{"formula": "CsCl-type InRh", "sg": "Pm-3m", "observed": "volume 16.32 Å³/atom (diffraction)", "xc": "DFT (PBE)", "average volume per atom [Å³/atom]": 17}
{"formula": "Bi2Hg3S2Cl8", "sg": "C2/m", "observed": "volume 26.40 Å³/atom (293 K, diffraction)", "xc": "PET-OMAD-S+D3(BJ) (machine-learned potential)", "average volume per atom [Å³/atom]": 25}
{"formula": "ZnHg2PbTe4", "sg": "Aem2", "xc": "DFT (PBEsol)", "average volume per atom [Å³/atom]": 35}
{"formula": "V5ZrCN5", "sg": "P3m1", "xc": "GFN1-xTB (tight binding)", "remark": "doubtful: it relaxed to a cell whose proportions differ from the given one's by over 8%", "average volume per atom [Å³/atom]": 9}
{"formula": "ZnEuSe2", "sg": "R-3m", "xc": "MACE-MPA-0 (machine-learned potential)", "average volume per atom [Å³/atom]": 24}
{"formula": "Sn2Ge5Si5", "sg": "P1", "xc": "PET-OMAD-S (machine-learned potential)", "average volume per atom [Å³/atom]": 23}
{"formula": "Na (elemental sodium)", "sg": "Im-3m", "case": "6 GPa", "observed": "Na (Im-3m) at ambient pressure: volume 39.49 Å³/atom (293 K, diffraction)", "xc": "EAM (force field)", "average volume per atom [Å³/atom]": 26}
{"formula": "Ta6CN2", "sg": "P-31c", "xc": "DFT (r2SCAN)", "average volume per atom [Å³/atom]": 13}
{"formula": "Ir2NbTa", "sg": "P4/mmm", "case": "(001) in-plane biaxial strain of -1.6%", "xc": "MACE-MPA-0 (machine-learned potential)", "average volume per atom [Å³/atom]": 16}
{"formula": "HfAl2SnO6", "sg": "P4/mmm", "case": "6 GPa", "xc": "AM05", "average volume per atom [Å³/atom]": 10}
{"formula": "YLuTa2O8", "sg": "P2", "case": "at 4.5 GPa", "xc": "MACE-MPA-0+D3(BJ) (machine-learned potential)", "average volume per atom [Å³/atom]": 12}
{"formula": "cubic perovskite lead(II) titanate", "case": "12 GPa", "observed": "PbTiO3 (P4mm) at ambient pressure: volume 12.67 Å³/atom (158 K, diffraction)", "xc": "WC", "average volume per atom [Å³/atom]": 11}
{"formula": "WSnO5", "sg": "Pm", "xc": "RPBE", "average volume per atom [Å³/atom]": 14}
{"formula": "Sn2PtSe6", "sg": "P-3m1", "xc": "PBE+D3(BJ)", "average volume per atom [Å³/atom]": 23}
{"formula": "SnTiBa2O6", "sg": "Pmm2", "case": "(001) in-plane biaxial strain of -1%", "xc": "CHGNet 0.3.0+D3(BJ) (machine-learned potential)", "average volume per atom [Å³/atom]": 14}
{"formula": "tetragonal silver tantalate", "observed": "AgTaO3 (R3c): volume 12.10 Å³/atom (diffraction)", "xc": "CHGNet 0.3.0 (machine-learned potential)", "average volume per atom [Å³/atom]": 13}
{"formula": "TaScP2", "sg": "P3m1", "xc": "DFT (PBEsol)", "average volume per atom [Å³/atom]": 17}
{"formula": "Al7GaAs8", "sg": "C2/m", "xc": "PET-OMAD-S (machine-learned potential)", "average volume per atom [Å³/atom]": 18}
{"formula": "Ge3SiO8", "sg": "P2", "case": "ε_[100] = +4.5%, uniaxial", "xc": "DFT (PBE)", "average volume per atom [Å³/atom]": 9}
{"formula": "ScPb2TaO6", "sg": "Amm2", "case": "+0.5% uniaxial strain along [001]", "xc": "r2SCAN+rVV10", "average volume per atom [Å³/atom]": 14}
{"formula": "WCd2GeO6", "sg": "R3", "xc": "DFT (PBEsol)", "average volume per atom [Å³/atom]": 13}
{"formula": "luzonite-type Ga3InAs4", "xc": "DFT (LDA)", "average volume per atom [Å³/atom]": 24}
{"formula": "CrBr2 (chromous bromide)", "sg": "C2/m", "case": "3 GPa", "xc": "DFT (LDA)", "remark": "not the ground state; doubtful: it relaxed to a cell whose proportions differ from the given one's by over 8%", "average volume per atom [Å³/atom]": 22}
{"formula": "Sr2IrO4", "sg": "I4/mmm", "case": "at 3 GPa", "observed": "Sr2IrO4 (I41/acd) at ambient pressure: volume 13.89 Å³/atom (diffraction)", "xc": "DFT (r2SCAN)", "average volume per atom [Å³/atom]": 14}